Calculated properties

HSE06+D3(BJ) run on C3Br3N3 [#15] finished: calculated Eg = 4.81 eV
M08-SO run on ZrTi2Pt3Si3 [#156], -1% biaxial strain in the (0001) plane finished: calculated Eg = 3.75 eV
DFT-HSE06 run on Sn4SiCGe4 [P1], -0.5% biaxial strain in the (001) plane finished: calculated Eg = 0.49 eV
MVS run on SnPt4S10 [#12], at 3 GPa finished: calculated Eg = 0.73 eV
DFT (LDA) run on MgHg3SSe3 [#156] finished: calculated Eg = 0.00 eV
DFT-PBEsol run on NiAuSn [#139] finished: calculated Eg = 0.00 eV
DFT-HSE06 run on quaternary Heusler TiFeCoAl finished: calculated Eg = 1.44 eV
DFT-PBEsol run on Al6N5As [#146] finished: calculated Eg = 2.03 eV
HISS+SOC run on ZrTl2Ga [#139] finished: calculated Eg = 0.00 eV
DFT (LDA) run on NbC [Immm], on the lattice of NbB finished: calculated Eg = 0.00 eV; vs experimental value: unstrained NbC (Fm-3m): band gap 0 eV (a metal, no gap)
DFT-r2SCAN run on Cd3Hg4STe6 [R3m] finished: calculated Eg = 0.00 eV
mBEEF run on Cd5SSe3Te [#107] finished: calculated Eg = 0.00 eV